Task: estimate the r2SCAN+D3(BJ) result for rhombohedral Mg$_5$C in #166.
Answer: density of states within about 0.2 eV of the Fermi level 0.444 states/eV per atom

Q: What does PET-OMat-S (machine-learned potential) give for tetragonal LiCa$_2$PSe in #123 ((001) in-plane biaxial strain of -3%)?
A: The volume is 25.0 Å³ per atom.

Task: estimate the DFT-r2SCAN result for V4NbC4 in I4/m.
Answer: density of states within about 0.2 eV of the Fermi level 0.665 states/eV per atom

Q: What does MACE-MPA-0 (machine-learned potential) give for monoclinic BaSrAuO$_2$I in #12?
A: The transverse speed of sound in a polycrystal is 1.440 km/s and the elastic Debye temperature is 159.7 K.

Task: estimate the sX-LDA result for Mg2STe in P3m1.
Answer: calculated band gap 1.98 eV

Task: estimate the SevenNet-0+D3(BJ) (machine-learned potential) result for rhombohedral BaS$_2$O$_6$ in #146.
Answer: elastic constant C44 4.09 GPa and Poisson's ratio (Hill average) 0.329

Task: estimate the DFT-HSE06 result for BaNiO2 in Cmcm.
Answer: volume 15.7 Å³ per atom
In the lab, it shows a volume of 15.58 Å³/atom (diffraction).

Task: estimate the PET-OMat-S (machine-learned potential) result for Ta2V3Cr in R-3m.
Answer: lowest optical phonon at the zone centre (negative if imaginary) 148.9 cm⁻¹

Q: What does r2SCAN+rVV10 give for ZrS3 in P21/m (+0.75% uniaxial strain along [100])?
A: The energy relative to the unstrained cell is 0.339 meV/atom and the uniaxial stress, positive in tension is 0.756 GPa.

Q: What does DFT-PBEsol give for orthorhombic ScAlO$_3$ in #31 (remark: without LO-TO splitting)?
A: The highest zone-center phonon is 1042 cm⁻¹.

Task: estimate the DFT-PBEsol result for cubic Ni$_3$PdZn$_4$As$_4$ in #215.
Answer: formation energy -0.26 eV per atom

Task: estimate the DFT-r2SCAN result for hexagonal V$_2$CIn in #194.
Answer: formation energy -0.47 eV per atom

Q: What does DFT-r2SCAN give for orthorhombic NbWSnP in #44?
A: The density of states within about 0.2 eV of the Fermi level is 0.272 states/eV per atom, the mean Fermi velocity is 4.660 10⁵ m/s, the Drude plasma energy (mean over directions) is 3.046 eV and the resistivity times mean free path, ρλ (mean over directions) is 28.19 10⁻¹⁶ Ω m².

Q: What does DFT-r2SCAN give for rhombohedral NbAgCo$_3$Ni in #160 ((0001) in-plane biaxial strain of +1.5%)?
A: The strain normal to the (0001) plane is -1.004 %.

Task: estimate the DFT-HSE06 result for orthorhombic Mo$_2$TiSi$_3$ in #38 (ε_[010] = -0.75%, uniaxial).
Answer: volume 14.0 Å³ per atom

Task: estimate the DFT-r2SCAN result for SrBiBO4 in C2/m (on the lattice of BaBiBO4).
Answer: lowest optical phonon at the zone centre (negative if imaginary) 20.35 cm⁻¹, mean electronic relative permittivity 3.608 and long-wavelength refractive index (mean over directions) 1.899

Task: estimate the SevenNet-0 (machine-learned potential) result for B2 ZrRu in #221.
Answer: highest zone-centre vibration of the computed cell 149.1 cm⁻¹

Task: estimate the DFT-PBEsol result for Ti3WAl2 in P4/mmm.
Answer: density of states within about 0.2 eV of the Fermi level 0.666 states/eV per atom, shear modulus (Hill average) 65.92 GPa, Young's modulus (Hill average) 170.9 GPa, elastic constant C11 204.5 GPa, elastic constant C12 127.3 GPa and elastic constant C13 103.5 GPa

Task: estimate the DFT-r2SCAN result for monoclinic Co$_2$PdNi$_2$ in #12 (remark: without LO-TO splitting).
Answer: highest zone-center phonon 257 cm⁻¹

Task: estimate the DFT-r2SCAN result for La6Cu3Ni in Amm2 (+1% uniaxial strain along [010]).
Answer: volume 26.8 Å³ per atom

Q: What does DFT-PBEsol give for Pt ((111) in-plane biaxial strain of +1.5%)?
A: The volume is 15.2 Å³ per atom.
In experiments on unstrained Pt (Fm-3m), the volume is 15.09 Å³/atom (diffraction).

Task: estimate the DFT-r2SCAN result for tetragonal HfIn$_2$Al in #119.
Answer: lattice constant a 4.152 Å, lattice constant c 9.469 Å, density 8.852 g/cm³ and mean distance to the nearest neighbour 2.936 Å

Q: What does AM05 give for trigonal VWSi$_2$C$_4$ in #156?
A: The density of states within about 0.2 eV of the Fermi level is 0.329 states/eV per atom.

Task: estimate the PET-OMat-S (machine-learned potential) result for monoclinic CuHg$_2$GaSe$_3$S in #8.
Answer: volume 25.5 Å³ per atom

Q: What does DFT-PBEsol give for orthorhombic LaInO3 in Pnma (-2.25% uniaxial strain along [100], other dimensions held)?
A: The static dielectric constant is 25.2.
In the lab, unstrained LaInO3 (perovskite, Pnma) shows a static permittivity of 39.

Task: estimate the DFT-r2SCAN result for tetragonal Zr$_2$CuAs$_4$ in #115 ((001) in-plane biaxial strain of +0.75%) (remark: without LO-TO splitting).
Answer: highest zone-center phonon 228 cm⁻¹

Task: estimate the DFT-r2SCAN result for cubic TiNb$_2$Mo in #216.
Answer: density 8.095 g/cm³, mean distance to the nearest neighbour 2.800 Å, lattice constant a 6.467 Å and mean distance from the Nb site to its 8 nearest neighbours 2.800 Å

Q: What does DFT-HSE06 give for rhombohedral ScTiN$_2$ in #166?
A: The volume is 10.2 Å³ per atom.

Q: What does DFT-r2SCAN give for rhombohedral Co$_2$AgSn$_4$ in #166?
A: The formation energy is 0.08 eV per atom.

Task: estimate the rev-vdW-DF2 result for Ag8Al in I4/mmm (+1.5% biaxial strain in the (110) plane).
Answer: density of states within about 0.2 eV of the Fermi level 0.279 states/eV per atom

Task: estimate the WC result for Cs2AuCl in Cmcm (remark: doubtful: it includes the strain energy of another functional's geometry).
Answer: formation energy -1.11 eV per atom

Task: estimate the DFT-r2SCAN result for monoclinic Cs$_2$Rb$_2$Au$_2$AsP in #6 (remark: doubtful).
Answer: electron effective mass 0.48 electron masses